compound  symmetry  system  method  remark  E_vac − E_VBM [eV]  measured
NdPS  Pnma  (100) facet, P-terminated, with NdS beneath, from the bulk band edges  r2SCAN  4f levels left out  4.30  -
strontium titanate  P21/m  (001) facet, O-terminated, with Sr beneath, from the bulk band edges  HSE06  -  6.83  SrTiO3 (cubic perovskite, Pm-3m): ionisation energy = 7.5 eV ((001) face, photoelectron spectroscopy)
Hf3Ni4Sb4  I-42m  (101) surface, ending in half a plane of Sb over Ni, from the bulk band edges  HSE06  -  4.67  -
silicon ditelluride  I-42d  (001) facet, terminated by a half layer of Te, with Si beneath, from the bulk band edges  HSE06  -  6.07  -
FeSnF4  P-1  (100) facet, terminated by a half layer of Fe, with F beneath, from the bulk band edges  r2SCAN+U  -  5.16  -
BaNi2(AsO4)2  R-3  (01-12) facet, O-terminated, with Ni beneath, from the bulk band edges  HSE06  -  7.66  -
Ga3AlSb4  P-43m  (110) facet, Ga2Sb2-terminated, with GaAlSb2 beneath, from the bulk band edges  r2SCAN+rVV10  -  4.78  -
Cs3HgBr5  Pnma  (011) facet, Br-terminated, with Br and Hg beneath, from the bulk band edges  HSE06  -  7.21  -
KAuS5  Ibam  (100) facet, terminated by 4 S, with S beneath, from the bulk band edges  r2SCAN  -  5.90  -
MgCd3S4  P-43m  (210) surface, ending in half a plane of Cd over half a plane of S, Mg (out of MgCd) and 2 S, from the bulk band edges  HSE06  -  6.40  -
BaCaVO(PO4)2  P21/c  (10-2) surface, ending in Ba over O, from the bulk band edges  HSE06  -  5.60  -
Li2Mn(SO4)2  P21/c  (011) surface, ending in O over Li, O, S and O, from the bulk band edges  r2SCAN+U  -  7.22  -
KOH·4H2O  P21/c  (010) facet, H-terminated, with H and O beneath, from the bulk band edges  r2SCAN+rVV10  -  6.04  -
zinc tetracyanonickelate  P42/mcm  (102) facet, terminated by N (out of CN), with C (out of CN) and CN beneath, from the bulk band edges  HSE06  -  8.07  -
Ag2PdP2O7  C2/c  (110) facet, terminated by O (out of 3 O), with O, AgP, O, 2 O (out of 3 O) and P beneath, from the bulk band edges  HSE06  -  8.34  -
La3Ga5SnO14  P321  (10-10) surface, ending in O over GaO, from the bulk band edges  HSE06  -  7.74  -